KAg2BiS3 [P-1], (1-10) surface; r2SCAN+rVV10; surface energy: 0.47 J m-2
La2Mn6Rh7RuO24 [R-3, #148]; HSE06 (remark: the magnetic order is undecided); largest atomic magnetic moment: 3.33 μB; saturation magnetisation μ_0M_s: 0.03 T; energy of the lowest non-ferromagnetic order relative to the ferromagnetic state: -14 meV per magnetic atom
In32As32F [R3m, #160], NSP calculation; r2SCAN; cell volume per atom: 23.2 Å3/atom
MnCo2Ga8 [Cmmm], (310) surface; r2SCAN; work function Φ: 4.45 eV
Sr2SnSe3F2 [Pnma, #62]; DD-r2SCANH with spin-orbit coupling; offset of the lowest direct gap above the band gap computed with DD-r²SCANH: 0.00 eV
Ta5W3 [R-3m, #166], NSP calculation; r2SCAN; cell volume per atom: 17.1 Å3/atom
B32AsN31 [Imm2, #44]; HSE06+D3; formation energy: -1.22 eV/atom
WN2 [P6_422, #181]; r2SCAN; cell volume per atom: 20.7 Å3/atom; vs experimental value: WN2 (R-3m): volume = 13.18 Å³/atom (diffraction)
Ca2HfO4 [Pbca, #61], elements: metals; r2SCAN; minimum site-exchange energy of two unlike atoms: 1.45 eV
Lu3Ni2Ga4 [P-6], (11-20) surface, no spin; r2SCAN; surface energy: 1.52 J m-2
Cu4MnTe4 [I-42m, #121]; r2SCAN; largest atomic magnetic moment: 4.03 μB; saturation magnetisation μ_0M_s: 0.20 T; spin polarization ratio at the Fermi energy (absolute value): 30 %; energy of the lowest non-ferromagnetic order relative to the ferromagnetic state: 32 meV per magnetic atom
Bi4InTe7 [P-3m1, #164]; r2SCAN+rVV10; elongation of the equilibrium morphology: 1; flatness of the equilibrium crystal shape: 2.54; area fraction of the dominant facet family in the Wulff shape: 51 %; average surface energy γ_avg of the Wulff particle: 0.29 J m-2; nanoparticle formation energy (size 5 nm): -0.184 eV/atom; sphericity Ψ of the equilibrium particle shape: 0.80
Ruddlesden-Popper Ba2SnO4; evGW0; theoretical electronic band gap: 5.02 eV
Ti2Mn3Ge [P63/mmc], (10-10) surface; r2SCAN; surface energy: 1.85 J m-2
Mg2BiN [R-3m]; r2SCAN; bulk modulus: 76 GPa
Zr2NiAl3 [R-3m, #166], (21-31) slab; r2SCAN+rVV10; work function Φ: 3.92 eV
HfTiN2 [P4/mmm], (110) surface; r2SCAN (remark: on (110), with the saddle 0.53 eV below the gas); energy barrier for dissociating gaseous H2O on the surface (r²SCAN): 0.00 eV
kesterite-type Cu2MgSnS4; an optimally tuned hybrid (PBE-based); optimally tuned short-range exact-exchange fraction: 23.9 %; Wannier function spread (tuning orbital): 3.98 Å²
CuBe15O16 [Cm, #8]; r2SCAN; bulk modulus: 218 GPa
SrMg2Cd9 [I4_1/amd, #141]; HSE06; theoretical electronic band gap: 0.00 eV
FePd4 [I4/m], neutral Fe vacancy; r2SCAN; net moment change per monovacancy (ΔM_vac): -2.81 μB
Ba2Pd [Pnma, #62], (010) slab; r2SCAN; work function Φ: 2.29 eV
Cu24PdTi4Mo3Se32 [I-42m, #121]; r2SCAN; bulk modulus: 36 GPa
Sc3RhO6 [Ia-3, #206], neutral oxygen vacancy (V_O); r2SCAN; net moment change per monovacancy (ΔM_vac): 0.00 μB
Pd2AgAl [I4/mmm, #139]; r2SCAN; cell volume per atom: 15.1 Å3/atom
CrMn8Ni9Al18 [C2/m, #12]; r2SCAN; cell volume per atom: 12.7 Å3/atom
Ag3BiTe4 [C2/m, #12], neutral bismuth vacancy (V_Bi), Bi-rich chemical potentials; r2SCAN+rVV10; formation enthalpy: 1.55 eV
HfTi2N4 [Cmcm, #63], hydrogen interstitial (H_i); r2SCAN; change in total cell magnetisation on addition of one hydrogen atom: 0.00 μB
Ag7MgCd4Ge4S16 [P1, #1]; r2SCANh; theoretical density: 4.56 g/cm^3; E_compound − E_competing phases: 54 meV atom⁻¹
Ag3AsO4 [P-43n]; HSE06; energy cost of O2 loss: 1.82 eV per molecule; relative mass loss Δm/m0 for the first O2 release step: 3.5 %
Mg4NiRh3 [R-3m], (01-15) surface, no spin; r2SCAN; surface energy: 1.78 J m-2
Hf2TiO6 [C2/m, #12]; r2SCAN+U; G-modulus: 118 GPa; E: 303 GPa